Computed values

compound, symmetry, system, functional, remark, result, measured
tetragonal ordered Zr0.25Ti0.75Co, "P4/mmm, tetragonal", -, PBE, -, magnetization M 0.4 μB/atom, -
orthorhombic Al2Ga2Sb3As, "Amm2, orthorhombic", -, LDA, doubtful: it includes the strain energy of another functional's geometry, formation energy -0.2 eV per atom, -
Ag, -, -, AM05, -, incompressibility 115 GPa, bulk modulus 100.7 GPa (300 K)
trigonal AlGa2In3As6, "P3m1, trigonal", -, PET-MAD-S 1.6 (machine-learned potential), -, frequency of the lowest Γ-point optical mode (negative values denote imaginary frequencies) 31.39 1/cm, -
monoclinic ordered GeS0.5Te0.5, "Cm, monoclinic", -1.2% uniaxial strain along [100], SevenNet-0 (machine-learned potential), doubtful: it relaxed to a cell whose proportions differ from the given one's by over 8%, volume 26 Å³/atom, -
Ga4P3As, Amm2, at 1.5 GPa, PBE, -, electron effective mass m* 0.11 mₑ, -
Pb3ZrTi2O9, Cm, -, HSE06, -, computed bandgap 3.4 eV, -
C15 V2Zr, "Fd-3m, cubic", +2.4% biaxial strain in the (001) plane, LAK, -, density of states within about 0.2 eV of the Fermi energy 2.200 states/eV per atom, -
orthorhombic CSiO4, "Cmmm, orthorhombic", -, mBJ, -, electron effective mass m* 0.45 mₑ, -
CuVPCl, Fmm2, -, MACE-MPA-0 (machine-learned potential), not the ground state; doubtful: it includes the strain energy of another functional's geometry, formation energy -0.2 eV per atom, -
orthorhombic ordered SnS0.5Se0.5, "Pmn2_1, orthorhombic", "+1% uniaxial strain along [001], other dimensions held", rev-vdW-DF2, -, electron effective mass m* 0.18 mₑ, -
Sb2Se3, -, ultrathin sheet, PBE, -, mean nearest-neighbour (NN) spacing 2.855 Å; thickness d from the bottommost to the topmost atom 6.901 Å; a-axis lattice constant 4.063 Å; avg. 1NN shell distance (Se site) 2.915 Å, -
tetragonal Ni2PtFe9, "P4/mmm, tetragonal", -, MACE-MPA-0 (machine-learned potential), -, stiffness matrix element C44 120.2 GPa, -
In3Al2P3As2, Cm, -, PBE, -, computed minimum vertical band gap 0.942 eV, -
CuPt-ordered InP0.5As0.5, -, -, GFN1-xTB (tight binding), -, volume 27 Å³/atom, -
orthorhombic AlPS4, "I222, orthorhombic", +0.8% biaxial strain in the (001) plane, LDA, -, ΔE vs. the undeformed cell 0.567 meV/atom; mean biaxial stress (tension positive) 0.501 GPa, -
tetragonal Ni9Pt2Fe, "P4/mmm, tetragonal", +3% biaxial strain in the (110) plane, LDA (VWN), -, density of states within about 0.4 eV of the Fermi energy 1.354 states/eV per atom; spin polarisation in the vicinity of the Fermi level -49.27 %; maximum local spin moment 2.832 μB, -
hexagonal NbCrS4, "P-6m2, hexagonal", at 8 GPa, rVV10, doubtful, volume strain ε_V -10.82 %, -
antifluorite Li2O, -, "+3.6% biaxial strain in the (001) plane, other dimensions held", r²SCAN+D3(BJ), doubtful, frequency of the lowest Γ-point optical mode (negative values denote imaginary frequencies) 420.2 1/cm, -
rhombohedral Hf2InGa2N5, "R-3m, rhombohedral", -, SevenNet-l3i5 (machine-learned potential), without LO-TO splitting, maximum zone-center phonon frequency (no LO-TO splitting) 590 1/cm, -
orthorhombic CuKO2, "Cmcm, orthorhombic", -, PBEsol, -, volume 17 Å³/atom, volume 17.39 Å³/atom (diffraction)
cubic SnLiMg, "F-43m, cubic", +1% uniaxial strain along [111], PBEsol, -, volume 21 Å³/atom, -
trigonal AlGaAsSb, "P3m1, trigonal", +1.6% biaxial strain in the (0001) plane, r²SCAN, -, ΔE vs. the undeformed cell 5.951 meV/atom; mean biaxial stress (tension positive) 2.302 GPa, -
Ti2NbVN4, R3m, "+3% biaxial strain in the (10-10) plane, other dimensions held", MACE-MPA-0 (machine-learned potential), -, ΔE vs. the undeformed cell 29.02 meV/atom; mean biaxial stress (tension positive) 15.08 GPa, -
hexagonal MoTaS4, "P-6m2, hexagonal", -, LAK, -, computed bandgap 0.0 eV, -
triclinic Zn2Mg2Si4P3N5, "P1, triclinic", +2% uniaxial strain along [100], PBE, -, ΔE vs. the undeformed cell 4.183 meV/atom; applied uniaxial stress (σ > 0 for tension) 4.873 GPa, -
GaAl2Sb3, P3m1, +1.2% uniaxial strain along [0001], GW (G₀W₀@PBE), -, computed bandgap 0.8 eV, -
LiCaIn2, F-43m, -, RPBE, -, computed bandgap 0.0 eV, -
orthorhombic ordered Ga2S1.5Te1.5, "Immm, orthorhombic", at 4 GPa, r²SCAN, -, volume 21 Å³/atom, -
tetragonal ordered AlP0.5Sb0.5, "P4/mmm, tetragonal", at 3 GPa, PBEsol, -, volume 19 Å³/atom, -
Sc2Se2Te, -, sheet, LDA, -, computed bandgap 0.5 eV, -
sillimanite (Al2SiO5), -, +1.6% biaxial strain in the (100) plane, PBEsol, -, volume 11 Å³/atom, unstrained Al2SiO5 (Pnma): volume 10.35 Å³/atom (diffraction)